Simulation summary

r2SCAN+rVV10 gives defect chalcopyrite CdGa2S4 (I-4) an elastic shear modulus of 23 GPa and a Young's modulus E of 60 GPa.
hybrid DFT (HSE06) gives ZnAl2As2Te (C2221) a calculated min. direct gap of 2.29 eV and a calculated E_g (with SOC) of 2.13 eV.
DFT (r2SCAN) predicts that Ru3Rh (P-3m1) has a calculated density of 12.42 g/cm3, an energy relative to competing phases of 29 meV per atom, a crystal binding energy relative to isolated atoms of 6.05 eV atom⁻¹ and a density of states at the Fermi level of 0.90 per eV per atom.
r2SCAN+U predicts that WAs2O7 (P21/c) has an E_form of -1.61 eV atom⁻¹.
DFT (r2SCAN) predicts that PdNiTa (P4/nmm, #129) has an elastic shear modulus of 70 GPa and a Young's modulus E of 191 GPa.
DFT (r2SCAN) gives rock-salt strontium selenide (no spin) a cell volume per atom of 30.9 Å3/atom. In the lab, SrSe (Fm-3m) shows a volume of 30.23 Å³/atom (diffraction).
DFT (r2SCAN) gives Ti3Sc3C4 (C2/m, #12) an elastic shear modulus of 72 GPa and a Young's modulus E of 181 GPa.
the study of doping limits (r2SCAN+rVV10, against HSE06's band edges) gives TeS2 (R-3m) an n-type doping limit below the conduction band minimum of 0.13 eV and a p-type doping limit above the VBM of 0.78 eV.
r2SCAN+U predicts that Fe2NiSi2O8 (P21/c, #14) has an E_form of -2.24 eV atom⁻¹.
a learned potential, on slabs that it relaxed and DFT didn't predicts that NiCaSi (P4/nmm, #129) has a mean surface energy γ of the equilibrium morphology (slabs relaxed by ML force field, not by DFT) of 0.96 J m⁻², a fractional contribution of the dominant facet family to the Wulff surface area, using MLFF-relaxed rather than DFT-relaxed slabs of 40 %, a Wulff shape flatness (MLIP-relaxed slabs, no DFT relaxation) of 1.72, an elongation of the Wulff construction from slabs optimized with a machine learning interatomic potential but not with DFT of 1 and an equilibrium morphology sphericity (slabs optimised by ML potential, not by DFT) of 0.87.
DFT (r2SCAN) predicts that Pd4Se (112) (P-421c, #114) (remark: on the Pd side of (112), nearest to Pd) has a r2SCAN energy of CH4 fragments coadsorbed on neighboring sites of 0.23 eV.
r2SCAN+rVV10 gives phosphorus trioxide (P21/m, #11) an E_latt of 82.8 kJ mol⁻¹.